Computed values

When C₁₆H₂₀FeLiN (P1̄, #2) is calculated with HSE06, the calculated band gap is 4.7 eV.
We ran r²SCAN on Na₃Hg₂ (P4₂/mnm, #136) and found that its volume is 27 Å³ per atom. In the lab, it shows a volume of 28.31 Å³/atom (diffraction).
When Y₅In₂Ga₂ (Cmce, #64) is calculated with r²SCAN, the states at the Fermi level per eV per atom of its element (Y 4d) is 0.85, the states at the Fermi level per eV per atom of its element (In 5s) is 0.034, the states at the Fermi level per eV per atom of its element (In 5p) is 0.73, the states at the Fermi level per eV per atom of its element (Ga 4s) is 0.008 and the states at the Fermi level per eV per atom of its element (Ga 4p) is 0.19.
We ran r²SCAN on TaVRh2 (P4/mmm) and found that its elastic constant (C11) is 297 GPa, its elastic constant (C12) is 192 GPa, its elastic constant (C13) is 186 GPa, its elastic constant (C33) is 399 GPa, its elastic constant (C44) is 125 GPa and its elastic constant (C66) is 165 GPa.
We ran HSE06 on Mn(SO₄)(OH)·2H₂O (P2₁/c, #14) and found that its sizes of the largest moments within atomic spheres (Mn) is 3.37 μB.
When K₂U₂ZrSe₆ (C2/m, #12) is calculated with r²SCAN+rVV10, the states at the Fermi level per eV per atom of its element (U 6d) is 0.061, the states at the Fermi level per eV per atom of its element (U 5f) is 0.35, the states at the Fermi level per eV per atom of its element (Zr 4d) is 0.12 and the states at the Fermi level per eV per atom of its element (Se 4p) is 0.025.
We ran r²SCAN on Sr₂Ni₂Sn₂N (C2/m, #12) and found that its absorption of a small sphere in water (400 to 700 nm) is 24 μm²/μm³ and its absorption of a small sphere in water (700 to 1350 nm) is 6.8 μm²/μm³.
When rubidium arsenide (P6₃/mmc, #194) is calculated with r²SCAN+rVV10, the electron mass (in the ab plane) is 0.18 m_e and the electron mass (along c) is 0.11 m_e.
We ran r²SCAN on SrZn₂As₂ (P3̄m1, #164) and found that its mean Bader basin volume (Sr) is 19.1 Å³, its mean Bader basin volume (Zn) is 15.6 Å³ and its mean Bader basin volume (As) is 30.8 Å³.
When La2IrZn2 (C2/m) is calculated with r²SCAN, the unscreened plasma energy of free electrons is 3.07 eV, the least unscreened plasma energy over polarisations is 2.61 eV, the lowest plasmon is 12.35 eV, the plasmonic quality −ε1/ε2 at 633 nm is 0.42, the sunlight absorbed by an opaque piece is 41 % and the daylight through a 10 nm film is 35 %.
When LaYAl₄ (F4̄3m, #216) is calculated with r²SCAN (remark: metallic, and in good metals electrons carry most of the heat), the electronic thermal conductivity by Wiedemann Franz at 300 K (PBEsol) is 11 W/(m K), the bulk over shear modulus is 1.47, the longitudinal sound speed is 5.75 km/s, the transverse sound speed is 3.43 km/s, the mean sound speed is 3.80 km/s, the Debye temperature is 407 K and the minimum lattice thermal conductivity is 0.91 W/(m K).
When Ba₂Au₆InGa (C2/m, #12) is calculated with r²SCAN, the permittivity at 633 nm (ε1) is -8.3 and the permittivity at 633 nm (ε2) is 16.
When K₈ZnTl₁₀ (P4/nnc, #126) is calculated with r²SCAN, the field gradient Vzz (K) is 2.19 ×10²¹ V/m², the field gradient's asymmetry (K) is 0.59, the quadrupole coupling size (K) is 3.19 MHz, the highest NQR line (K) is 1.68 MHz, the field gradient Vzz (Zn) is 0.006 ×10²¹ V/m² and the field gradient's asymmetry (Zn) is 0.00.
We ran r²SCAN+rVV10 on CaGdCuTe₃ (Cmcm, #63) and found that its largest spin moment within a sphere is 7.02 μB, its mean spin splitting in the top 1 eV of filled states is 0.011 eV, its mean spin splitting in the bottom 1 eV of empty states is 0.004 eV and its best other order less best altermagnet is 0.0 meV per magnetic atom.
We ran r²SCAN on NaMg₂NpO₆ (R3, #146) and found that its electrons per atom (filled shells, Np 6d) is 1.8, its band centre from the valence band top (filled shells, Np 6d) is -3.40 eV, its electrons per atom (filled shells, Np 5f) is 3.5, its band centre from the valence band top (filled shells, Np 5f) is -1.83 eV, its electrons per atom (filled shells, O 2p) is 4.8 and its band centre from the valence band top (filled shells, O 2p) is -1.89 eV.
We ran r²SCAN on BaNi₂Sn (R3̄m, #166) and found that its field gradient Vzz (Ba) is -16.2 ×10²¹ V/m², its field gradient's asymmetry (Ba) is 0.00, its quadrupole coupling size (Ba) is 92.7 MHz, its highest NQR line (Ba) is 46.3 MHz, its field gradient Vzz (Ni) is 3.70 ×10²¹ V/m² and its field gradient's asymmetry (Ni) is 0.00.